Calculated properties

| compound | symmetry | case | measured | functional | result |
|---|---|---|---|---|---|
| monoclinic Nb₂GeO₆ | Cc | vanadium replacing Nb (site 2 of 2), sublattice concentration 1/8 | - | HSE06 | cell parameter a 16.74 Å; b 4.839 Å; unit-cell parameter c 5.557 Å; average of the 6 shortest interatomic distances from the doping site 1.936 Å; relative change in volume per atom -1.431 % |
| tetragonal ordered CdSe₀.₇₅Te₀.₂₅ | P4̄m2 | Bi_Se defect (site 2 of 2), sublattice concentration 1/12 | - | r2SCAN | cell parameter a 4.412 Å; unit-cell parameter c 12.69 Å; average of the 4 shortest interatomic distances from the doping site 2.845 Å; relative change in volume per atom 1.659 % |
| Cu2BiO4 | C2/c | - | - | r2SCAN | cell parameter a 8.171 Å; b 9.696 Å; unit-cell parameter c 5.778 Å |
| RhCo2Ni3Al6 | Amm2 | Ga substituting for Co (site 2 of 2), 1 in 4 | - | r2SCAN | cell parameter a 2.927 Å; b 5.815 Å; unit-cell parameter c 17.29 Å; average of the 8 shortest interatomic distances from the doping site 2.585 Å; relative change in volume per atom 3.391 % |
| tetragonal NiAu₂In | P4/mmm | - | - | r2SCAN | cell parameter a 4.048 Å; unit-cell parameter c 4.010 Å |
| B1 InSe | - | W_In defect, sublattice concentration 1/16 | - | r2SCAN | cell parameter a 5.864 Å; average of the 6 shortest interatomic distances from the doping site 2.558 Å; relative change in volume per atom -0.016 % |
| rhombohedral C | R3̄m | P_C defect (site 1 of 2), sublattice concentration 1/64 | - | r2SCAN+rVV10 | cell parameter a 2.465 Å; unit-cell parameter c 21.20 Å; average of the 3 shortest interatomic distances from the doping site 1.714 Å; relative change in volume per atom 4.253 % |
| monoclinic ordered Hf₀.₆Ti₀.₄Se₂ | C2/m | - | - | HSE06+D3 | cell parameter a 22.84 Å; b 3.669 Å; unit-cell parameter c 8.872 Å; crystallographic density D_x 6.483 g/cc; mean nearest-neighbor separation 2.590 Å; interaxial angle β in the conventional cell 101.7 degrees |
| orthorhombic RbI₃ | Pnma | Na_Rb defect, sublattice concentration 1/8 | - | r2SCAN | cell parameter a 10.82 Å; b 6.706 Å; unit-cell parameter c 9.984 Å; average of the 10 shortest interatomic distances from the doping site 3.862 Å; relative change in volume per atom -1.043 % |
| trigonal IrRhNiAl₃ | P3m1 | Si_Al defect (next to 3 Ir, 2 Ni and 3 Rh), sublattice concentration 1/18 | - | r2SCAN | cell parameter a 4.174 Å; unit-cell parameter c 5.125 Å; average of the 8 shortest interatomic distances from the doping site 2.505 Å; relative change in volume per atom -0.283 % |
| trigonal SnSi₆C | P3m1 | Sb_Sn defect, sublattice concentration 1/4 | - | r2SCAN | cell parameter a 3.791 Å; unit-cell parameter c 12.53 Å; mean shortest interatomic distance from the doping site 2.199 Å; relative change in volume per atom 1.497 % |
| orthorhombic MgScAu₂Si₂ | Amm2 | Al_Si defect, sublattice concentration 1/8 | - | r2SCAN | cell parameter a 6.860 Å; b 4.217 Å; unit-cell parameter c 7.301 Å; average of the 7 shortest interatomic distances from the doping site 2.737 Å; relative change in volume per atom 0.653 % |
| rock-salt GaTe | Fm-3m | Al substituting for Ga, 1 in 27 | - | r2SCAN | cell parameter a 5.871 Å; average of the 6 shortest interatomic distances from the doping site 2.835 Å; relative change in volume per atom 0.173 % |
| CsCl-type FeSi | - | - | FeSi (Pm-3m): a = 2.77 Å (film, X-ray diffraction) | r2SCAN | cell parameter a 2.727 Å |
| rhombohedral La₃BiO | R3̄m | - | - | r2SCAN | cell parameter a 7.176 Å; unit-cell parameter c 8.776 Å |
| trigonal PtSeTe | P3m1 | - | - | r2SCAN+rVV10 | cell parameter a 3.910 Å; unit-cell parameter c 5.144 Å |